Computed values

Crystal  Symmetry  System  expt.  Method  Remark  Result
PdIr$_{4}$Sc$_{5}$(110)  P4/mmm  8.9-Å-thick slab  -  r²SCAN  -  surface energy per unit area 1.91 J m⁻²
Ca4Pd4As3P  Fmm2  -  -  SOGGA  -  density of states N(E) averaged over approximately E$_{F}$ ± 0.4 eV 0.454 states/eV per atom
AuNiSb  F-43m  (110) surface, 8.5 Å film  -  LDA  -  density of states N(E) averaged over approximately E$_{F}$ ± 0.2 eV 0.582 states/eV per atom
Cu$_{2}$GeTe$_{3}$ (copper germanium telluride)  Fdd2  v$_{Ge}^{0}$, 24 atoms per supercell  -  HSE03  -  density of states N(E) averaged over approximately E$_{F}$ ± 0.4 eV 0.395 states/eV per atom
NiIr$_{3}$(11$\bar{2}$0)  P$\bar{6}$m2  5.4-Å-thick slab  -  r²SCAN  -  calculated band-gap energy 0.00 eV
Ge$_{9}$C  Imm2  -  -  PET-MAD-S 1.6 (machine-learned potential)  -  volume 20.3 Å³ per atom
Ba2GaSe  Cmcm  (100) surface, 9.4 Å film  -  r²SCAN  -  mean nearest-neighbour distance 3.054 Å; film thickness t from the outermost nuclear positions 7.818 Å; shortest interatomic contact 2.524 Å
NiPdGe  P$\bar{6}$2m  -  -  HSE06  -  calculated band-gap energy 0.00 eV
ordered CdS$_{0.75}$Te$_{0.25}$  Pm  S$_{Te}^{0}$, 32-atom simulation cell, with respect to the elemental phases  -  AM05  doubtful: it includes the strain energy of another functional's geometry  formation energy -0.67 eV
ZnIr$_{3}$Hf$_{4}$  I4/mmm  B$_{i}^{0}$, 32-atom simulation cell, with respect to the elemental phases  -  PBEsol  -  formation energy -0.39 eV
HgZnTe2  P1  Cd substituting for Zn (site 1 of 3), 1 in 6  -  HSE06  doubtful: it includes the strain energy of another functional's geometry  energy of substitution 0.06 eV
BaAlBO3F2  P63/m  neutral F vacancy, 48-atom cell  undoped BaAlBO3F2 (P-62c): optical gap 7.52 eV (UV absorption edge)  r2SCAN0  -  calculated widest band gap in the vicinity of the Fermi level 5.167 eV; calculated occupied-unoccupied gap 2.849 eV; cell spin magnetic moment 1 Bohr magnetons; maximum atom-resolved spin moment 0.038 Bohr magnetons